Compound & Space group & System & Functional & Result & observed \\
\hline
Ga$_{3}$RuBa (1 1 0) & Cmcm & slab: large & RPBE & H adsorption energy (RPBE) -0.218 eV; *CO adsorption energy ΔE from RPBE -1.43 eV; ΔE_H* − ΔE_CO* from RPBE 1.21 eV & - \\
Ga$_{2}$Fe$_{3}$Tc & Cmmm & - & r²SCAN & crystal density 8.55 g/cm³; E$_{compound}$ − E$_{competing}$ phases 136 meV per atom; cohesive energy (E$_{coh}$) 4.36 eV per atom; density of states at the Fermi level 0.37 per eV per atom & - \\
AlTa$_{3}$ & Cmcm & - & r2SCAN+rVV10 & computed E$_{g}$ 0.00 eV & AlTa3 (phase not stated): band gap = 0 eV (metallic, no gap) \\
Pb15Tm8MgSb8O48 & P1 & (10-1) surface & r²SCAN & specific surface energy 0.82 J m⁻² & - \\
ScBiO$_{4}$ & I4$_{1}$md & - & r2SCAN+rVV10 & incompressibility 166 GPa & - \\
Ga$_{31}$TlO$_{48}$ & P1 & - & r2SCANh & atomic volume 9.4 Å3/atom & - \\
ordered Ge$_{0.75}$Si$_{0.25}$ & P-4m2 & - & r2SCAN+rVV10 & crystal density 4.67 g/cm³; E$_{compound}$ − E$_{competing}$ phases 8 meV per atom; cohesive energy (E$_{coh}$) 4.24 eV per atom & - \\
Cu2TcCl6 & R-3 & - & r2SCAN+rVV10 & area-normalized exfoliation energy 18.4 meV/Å^2; exfoliation energy without dispersion correction 5.16 meV/Å^2 & - \\
LiMgPdSn & F-43m & - & r²SCAN & E$_{f}$ -0.60 eV per atom & - \\
Al$_{2}$CoHf & Cmcm & - & r²SCAN & elongation of the Wulff shape 1.02; equilibrium crystal shape (ECS) flatness 1.03; fraction of the Wulff shape covered by the predominant {hkl} family 30 %; Wulff-averaged surface energy 2.156 J m⁻²; formation energy at a particle size of 5 nm -0.261 eV per atom; sphericity of the equilibrium crystal shape 0.97 & - \\
K2Dy4Cu4S9 & C2/m & - & r²SCAN & atomic volume 21.1 Å3/atom & volume = 21.20 Å³/atom (diffraction) \\
K$_{2}$RbOCl & P4/mbm & - & r2SCAN+rVV10 & incompressibility 23 GPa & - \\